Crystal  Space group  System  measured  Method  Volume per atom [Å3/atom]
In5NAs4  R3m  -  -  DFT-PBEsol  25.5
SeSr9Te2  #12  -  -  BEEF-vdW  48.8
chalcopyrite P2SiZn  #122  -  -  MS-B86bl  19.1
AsTe2  #4  -  -  rVV10  31.4
Cd4SSeTe2  #111  -  -  DFT (LDA)  29.6
SiGe  P4322  +1.2% uniaxial strain along [001]  -  WC  21.9
3R-NbSe2  -  ε_[11-20] = -0.5%, uniaxial  unstrained NbSe2 (R3m): volume = 21.62 Å³/atom (diffraction)  DFT (LDA)  20.3
AlPtSr2  #160  -  -  r²SCAN+rVV10  33.5
ClKLi2Se  #107  -  -  vdW-DF2  24.2
CGeSi6Sn4  #5  ε_biax = -1.2% in the (001) plane  -  DFT-PBEsol  22.2
antifluorite Na2Se  -  -  volume = 26.31 Å³/atom (diffraction)  DFT (LDA)  24.5
BInN2  #115  -  -  DFT-PBEsol  9.9